DFT results

With r²SCAN, we obtain for orthorhombic BaCdO₂ (No. 62) (remark: without LO-TO splitting) a highest zone-center phonon of 484 cm-1.
Calculations on tetragonal FeNb₂O₆ (No. 136) with r²SCAN+U (remark: has imaginary modes; without LO-TO splitting) yield a highest zone-center phonon of 858 cm-1.
Calculations on monoclinic Sr₂TmTaO₆ (No. 14) with r²SCAN (remark: without LO-TO splitting) yield a highest zone-center phonon of 815 cm-1.
With r²SCAN+U, we obtain for rhombohedral Ni₂InSbO₆ (No. 146) (remark: without LO-TO splitting) a highest zone-center phonon of 689 cm-1. In experiments on Ni2InSbO6 (R3), the highest zone-centre phonon is 702 cm⁻¹ (single crystal, 300 K, polarized Raman scattering).
Calculations on Sr2NiMoO6 (Fm-3m) with r²SCAN+U (remark: has imaginary modes; without LO-TO splitting) yield a highest zone-center phonon of 840 cm-1.
With r²SCAN, we obtain for Ag3F4 (P63/m) (remark: without LO-TO splitting) a highest zone-center phonon of 316 cm-1.
With r²SCAN, we obtain for monoclinic Cs₂Cu₂Si₈O₁₉ (No. 11) (remark: has imaginary modes; without LO-TO splitting) a highest zone-center phonon of 1230 cm-1.
With r²SCAN+rVV10, we obtain for Mg5Te4S (I-4m2) (remark: without LO-TO splitting) a highest zone-center phonon of 318 cm-1.